Computed values

formula, space group, case, functional, V/N [Å^3/atom], expt.
NbInO2, R-3m, -, MACE-MPA-0 (machine-learned potential), 14.5, -
wolframite-type magnesium tungsten oxide, P2/c, -, r2SCAN, 10.9, volume 11.00 Å³/atom (diffraction)
Cd₂Ga₂Sr, I4/mmm, -, PBEsol, 22.7, -
L12 Pd₃Ti, -, +1.5% uniaxial strain along [111], PBEsol, 14.6, unstrained Pd3Ti (Pm-3m): volume 13.94 Å³/atom (diffraction)
Ti3V3C2N4, P3m1, -, HSE06, 9.0, -
CN₄Si₂, Aea2, -1% biaxial strain in the (001) plane, r2SCAN+D4, 12.8, -
AsKSn, R3m, -, PBEsol, 31.0, AsKSn (P63mc): volume 31.21 Å³/atom (diffraction)
SrPdZn4, P-6m2, -, HSE12s, 19.2, -
In₃IrRhTi₃, P6̄, -, PET-MAD-S 1.6 (machine-learned potential), 17.6, -
K2ZnSiS4, I-4, -, mBEEF, 25.1, -
KNaHgTe2, I-4m2, -, vdW-DF3-opt1, 32.1, -
Ge2S3Te, P3m1, -, rVV10, 22.8, -
MnTe, I-4m2, -, r2SCAN, 31.4, MnTe (P63/mmc): volume 24.89 Å³/atom (diffraction)
Si, C2/m, +3% biaxial strain in the (001) plane, PET-OMAD-S (machine-learned potential), 21.6, "unstrained Si (Fd-3m): volume 20.02 Å³/atom (300 K, diffraction)"
Ti3IrRh2, P4/mmm, -, HISS, 14.6, -
C₂HfNbTa, Imm2, -1% biaxial strain in the (001) plane, MACE-MPA-0 (machine-learned potential), 13.6, -
NaZnAsO4, I-4, -2% uniaxial strain along [100], PBEsol, 14.4, -
SrCu, R-3m, -, PBEsol, 29.8, -
FePd2Cu, P4/mmm, +1.5% uniaxial strain along [001], MACE-MPA-0 (machine-learned potential), 13.9, -
Ba₂CuHg, R3m, -, AM05, 35.7, -
As₂B₅N₂Sb, R3m, -, r2SCAN, 11.6, -
PbRu2O6, P-31m, -, HSE12s, 13.1, -
O₃Ti₅Zr, P31m, -, SevenNet-0 (machine-learned potential), 12.8, -
Sc₃SeTe₂, Immm, -, PBEsol, 22.9, -
Sn2Se3, R-3m, -, r2SCAN+rVV10, 26.0, -
CTi₂Zr, C2/m, -, r2SCAN, 15.9, -
HfYZr₂, P4/mmm, -, PBEsol, 23.6, -
AgGaTe₄Zn₂, I4̄2m, -, MACE-MPA-0 (machine-learned potential), 30.8, -
delafossite YCuO2, R-3m, -1% biaxial strain in the (11-20) plane, WC, 14.9, -
FSSb, Pnma, -, rVV10, 19.3, -
Pb3CdTe4, Pmmm, +1% biaxial strain in the (001) plane, r2SCAN, 33.6, -
Ag₂BePbS₄, I4̄, -, PBEsol, 21.2, -